DFT results

compound  symmetry  system  method  remark  result  experimental value
monoclinic SnGe₃Se₃Te(010) surface  Cm, No. 8  8.1 Å film  PBEsol  -  IP 4.7 eV  -
monoclinic SrIrZnO₅  C2/c, No. 15  neutral antisite Sr on the Zn sublattice, 32-atom cell  r2SCAN  -  average outward relaxation of the first-neighbor shell around the defect 0.297 Å; max. displacement of host atoms 0.387 Å  -
orthorhombic TaVAl  Imma, No. 74  neutral antisite Ta on the vanadium sublattice, 36-atom cell, from the pure elements  r2SCAN  -  formation energy E_f 0.5 eV  -
tetragonal PdTl₂  I4/mcm, No. 140  -  PBEsol  -  mean atomic volume 22 Å3/atom  volume = 21.58 Å³/atom (diffraction)
monoclinic Ca₂Mg₁₀Al₃Ga  C2, No. 5  -  r2SCAN  doubtful: it relaxed to a cell whose proportions differ from the given one's by over 8%  electronic DOS in a window of about ±0.4 eV centered on the Fermi energy 0.350 states/eV per atom; energy of mixing ΔE_mix (reference states: CaMg₅Ga₂ and CaMg₅Al₂, both in space group Immm) 7.025 meV atom⁻¹  -
orthorhombic HfGaAl₂  Fmmm, No. 69  -  LDA  -  electronic DOS in a window of about ±0.4 eV centered on the Fermi energy 0.307 states/eV per atom  -
orthorhombic Mg₂In₅Bi(100) surface  Pbam, No. 55  6.8 Å film  PET-MAD-S 1.6 (machine-learned potential)  doubtful: the cells may differ in a second way, such as a distortion that only some of them made, so their differences needn't come from the stated change  surface energy σ 0.3 J m-2  -
monoclinic TeAsI  P2₁/m, No. 11  neutral As vacancy, 24-atom cell  HSE06+D3(BJ)  -  calculated max. energy gap near EF 1.303 eV; calculated energy gap between occupied and unoccupied states 0.000 eV  -
orthorhombic Cs₂Pd₃S₄(110) surface  Fmmm, No. 69  5.4 Å film  HISS  -  calculated Eg^dir 1.214 eV  -
Ti2Co  -  (001) film, about 10 Å thick ({100} on the underlying cubic axes), with Nb for the outermost Ti  HSE06  doubtful  WF 4.0 eV  -
Cs6GaBAs4  C2  -  PBEsol  -  speed of sound (shear waves, polycrystal) 0.988 km/s; Debye characteristic temperature from elastic data 96.47 K  -
orthorhombic Y₂Ni₂Ga(100) surface  Immm, No. 71  4.1 Å film  r2SCAN  -  mean nearest-neighbour distance 2.488 Å; separation of the film's two opposite outermost atomic planes 2.584 Å; shortest interatomic distance 2.272 Å  -
In2AsSb  P4/nmm  -  r2SCAN+D3(BJ)  doubtful  electronic DOS in a window of about ±0.2 eV centered on the Fermi energy 0.313 states/eV per atom  -
tetragonal Fe₃PtNi₃(100) surface  I4mm, No. 107  5.1 Å film  r2SCAN  -  maximum atom-resolved spin moment 3.215 μ_B  -
tetragonal gallium(III) sulfide  I4₁md, No. 109  -  LDA  -  calculated max. energy gap near EF 2.605 eV; calculated energy gap between occupied and unoccupied states 2.605 eV  Ga2S3 (α): optical gap = 3.42 eV (77 K)
Y2PtNi3Si4  P-4m2  neutral Y vacancy, 30-atom cell, from the pure elements  r2SCAN  -  formation energy E_f 4.8 eV  -
monoclinic PdNi₃GeSi₃  Pm, No. 6  neutral Pd vacancy, 32-atom cell  HSE06  -  electronic DOS in a window of about ±0.4 eV centered on the Fermi energy 0.226 states/eV per atom  -
trigonal cobalt(II) fluorosulfate  P3̄, No. 147  freestanding sheet, 2 layers  HSE06  -  electron affinity (EA) 3.3 eV  -
orthorhombic In₃PAs₂  Imm2, No. 44  -  PBEsol  -  E_form -0.2 eV per atom  -
triclinic SnGe₂SiSe₇S  P1, No. 1  -  HSE06  -  calculated bandgap energy 2.8 eV  -
hexagonal LaNi₆Si₄  P6̄m2, No. 187  neutral Ni vacancy (12-fold site), 33-atom cell  PBEsol  -  electronic DOS in a window of about ±0.4 eV centered on the Fermi energy 0.582 states/eV per atom  -
TaAuAg  P4/nmm  -  vdW-DF3-opt2  doubtful: it includes the strain energy of another functional's geometry  E_form -0.1 eV per atom  -
hexagonal CuGe  P6₃/mmc, No. 194  neutral Cu vacancy, 32-atom cell, Ge-rich  HSE06  doubtful: it includes the strain energy of another functional's geometry  formation energy E_f 0.9 eV  -
tetragonal Co₂PtNi  P4/mmm, No. 123  neutral interstitial N, 32-atom cell, from the pure elements  r2SCAN  -  formation energy E_f 0.7 eV  -
orthorhombic Ba₃Pd₂Ga₂(100) surface  Immm, No. 71  6.5 Å film  PBEsol  -  electronic DOS in a window of about ±0.2 eV centered on the Fermi energy 0.829 states/eV per atom  -
cubic Mn₃IrSi(110) surface  P2₁3, No. 198  8.8 Å film  HSE06  -  total magnetic moment per atom 2.4 μB/atom  -
orthorhombic In₃AlAsSb₃  Amm2, No. 38  S atom occupying an As lattice site, 1 in 4  r2SCAN  -  calculated energy gap between occupied and unoccupied states 0.000 eV  -
monoclinic BaAu₈Cu₄  C2/m, No. 12  neutral antisite Au on the Cu sublattice, 26-atom cell  r2SCAN+D4  doubtful  electronic DOS in a window of about ±0.4 eV centered on the Fermi energy 0.239 states/eV per atom  -
trigonal BaScV₂O₈  P3̄m1, No. 164  neutral Ba self-interstitial, 36-atom cell  r2SCAN  -  electronic DOS in a window of about ±0.4 eV centered on the Fermi energy 0.474 states/eV per atom; spin polarization near EF -18.29 %; M_tot per cell 0.957 μ_B; maximum atom-resolved spin moment 0.103 μ_B  -
tetragonal TaCu₃Zn₂  P4/mmm, No. 123  -  vdW-DF3-opt2  -  electronic DOS in a window of about ±0.4 eV centered on the Fermi energy 0.413 states/eV per atom  -
Sr2GeO4  Fddd  (010) surface, 10.4 Å film  PBEsol  -  surface energy σ 1.0 J m-2  -
Ca2Ir3RhP4  C222  As substituting for P (site 1 of 3), 1 in 12  HSE12s  -  electronic DOS in a window of about ±0.4 eV centered on the Fermi energy 0.294 states/eV per atom  -